At the PET-OMat-S (machine-learned potential) level, AlGaN2 in P4/mmm shows an energy of mixing from AlN and GaN in the Fm-3m structure of 38.27 meV/atom. According to PET-OMat-S (machine-learned potential), a 2D form of CrPt3Se8 (remark: not the ground state; doubtful: the cell and its end members may not have kept one structure) has an energy of mixing from CrSe2 and PtSe2 as such sheets of 35.09 meV/atom. At the DFT (PBE) level, Hf7ZrSi8 in C2 shows a mean distance from Zr to its 7 nearest neighbours of 2.775 Å and a mean distance from Hf to its 7 nearest neighbours of 2.768 Å. At the r2SCAN+rVV10 level, a (001)-oriented surface of AlN in Fm-3m (d_slab = 10.1 Å) shows an ionization potential of 4.97 eV. As measured, AlN (P63mc) has an ionisation energy of 9.5 eV (air-exposed epitaxial film, unchanged after sputter and anneal, synchrotron ARUPS). According to PET-OMat-S+D3(BJ) (machine-learned potential), a 2D form of TlGa3Ge4Te4 in Cm (N = 2 layers) has a cleavage energy of 0.33 J/m2. According to DFT (PBE), a neutral As interstitial in Ga3AlPAs3 in Amm2 (32-atom cell, from the pure elements) has a formation energy of 3.24 eV. According to DFT (PBE), a (001)-oriented surface of HfWO4 in P2_1 (d_slab = 5.2 Å) has a work function of 2.52 eV. According to DFT (PBEsol), C substituting for N (next to 3 Al and 1 Ga) in Ga3AlN2P2 in P3m1 (1 in 8) has a substitution energy of 1.92 eV. At the PET-MAD-S 1.6+D3(BJ) (machine-learned potential) level, HfZrTiS6 in R3 shows a volume of 21.3 Å³/atom. At the WC level, a (001)-oriented surface of K2NiF4-type Sr2CrO4 (d_slab = 19.1 Å) shows a theoretical band gap of 0.00 eV. Experiment gives Sr2CrO4 (I4/mmm) a band gap of 0.3 eV (film, in-plane optical conductivity). According to HSE06@PBE, a 2D form of Sn3S2Se4 in R3 (1-layer-thick film) (remark: doubtful) has an electron affinity of 5.07 eV. At the DFT (PBEsol) level, a Si dopant on a Ge site (next to 5 Ge, 3 Nb and 2 Ta) in Ta2NbGe6 in C222 (with 4.17% silicon) shows a lattice constant a of 4.933 Å, a lattice constant b of 8.546 Å, a lattice constant c of 6.738 Å, a mean distance from the doped site to its 10 nearest neighbours of 2.750 Å and a change in volume per atom of -0.349 %. According to r2SCAN+D3(BJ), a (100)-oriented surface of Al3P2As in Pmn2_1 (d_slab = 9.9 Å) has an ionization potential of 5.87 eV. According to DFT (PBEsol), a (010)-oriented surface of In3Sn in Cm (d_slab = 11.0 Å) has a work function of 3.99 eV. According to DFT (PBEsol), Ge substituting for Sb in NiSb2O4 in P42/mbc (1 in 8) (remark: not the ground state) has a lattice constant c of 5.929 Å, a mean distance from the doped site to its 3 nearest neighbours of 1.922 Å and a change in volume per atom of -2.532 %. According to DFT (PBE), a (010)-oriented surface of TiIrO4 in Cmmm (d_slab = 12.9 Å) has a work function of 5.78 eV. At the DFT (PBE) level, a neutral Zr vacancy (8-fold site) in Zr3TiO8 in I-42m (24-atom cell) shows a mean outward shift of the defect site's first shell of neighbours of 0.221 Å and a largest shift of a host atom of 0.477 Å. At the vdW-DF-cx level, NaLiTaNbO6 in R3 (remark: doubtful: it includes the strain energy of another functional's geometry) shows a formation energy of -2.67 eV/atom. According to PBE+D3(BJ), WMoO2S2 in P-6m2 (remark: doubtful: the k-mesh, or the interpolation on it, may be too coarse) has a density of states within about 0.4 eV of the Fermi level of 0.142 states/eV per atom. At the PET-OMat-S (machine-learned potential) level, a (010)-oriented surface of FeNiB2 in P2_1/m (d_slab = 9.0 Å) shows a surface energy of 2.81 J/m2. At the DFT (PBEsol) level, a neutral Ba vacancy in BaSi2 in P6/mmm (supercell of 36 atoms) shows a mean outward shift of the defect site's first shell of neighbours of 0.014 Å and a largest shift of a host atom of 0.058 Å. According to DFT (PBE), Ni in Fm-3m has a density of states within about 0.2 eV of the Fermi level of 1.609 states/eV per atom, a mean Fermi velocity of 2.945 10⁵ m/s, a spin polarisation near the Fermi level of -79.35 % and a largest spin moment on one atom of 0.676 μB. Experiment gives it an ordered moment of 0.6 μB (for Ni, reduced to saturation at 0 K). According to DFT (PBEsol), TiAl in P-6m2 has a formation energy of -0.25 eV/atom. In the lab, TiAl (δ) shows a formation enthalpy of -73.9 kJ/mol. According to PBE+D3(BJ), Al3In2As3Sb2 in Cm (remark: doubtful: it includes the strain energy of another functional's geometry) has a formation energy of -0.19 eV/atom. At the PBE+D3(BJ) level, Mg4I3Br5 in Cm shows a hole mass (harmonic mean over directions) of 0.690 m_e, a shear modulus (Hill average) of 10.19 GPa, a Young's modulus (Hill average) of 25.80 GPa, a highest zone-centre vibration of the computed cell of 288.5 cm⁻¹, an energy of mixing from MgBr2 and MgI2 in the P-3m1 structure of 12.09 meV/atom and a Poisson's ratio (Hill average) of 0.266. According to PET-MAD-S 1.6 (machine-learned potential), a Zn dopant on a Ga site (site 2 of 2) in Ga3AlAs4 in Pmm2 (1 in every 12 substituted) has a substitution energy of 0.48 eV. At the optB88-vdW level, ZrCl4 in P2/c shows a volume of 27.0 Å³/atom. As measured, it has a volume of 27.82 Å³/atom (diffraction). At the PET-OMat-S (machine-learned potential) level, a (010)-oriented surface of loellingite FeAs2 (d_slab = 9.0 Å) shows a surface energy of 1.13 J/m2. At the rSCAN level, a neutral Sn-on-Co antisite defect in Ru2CoSn in Fm-3m (supercell of 32 atoms) shows a density of states within about 0.4 eV of the Fermi level of 0.934 states/eV per atom, a spin polarisation near the Fermi level of -49.56 %, a net spin moment of the cell of 23.78 μB and a largest spin moment on one atom of 2.243 μB. At the DFT (PBE) level, a neutral B self-interstitial in AlBN2 in Cm (supercell of 32 atoms) shows a largest shift of a host atom of 1.288 Å. According to PBE+D3(BJ), Hf2ZrTiS8 in P2/m has a formation energy of -1.61 eV/atom. According to DFT-LDA, a (100)-oriented surface of HfO2 in P4_2/nmc (d_slab = 5.3 Å) has an ionization potential of 4.89 eV.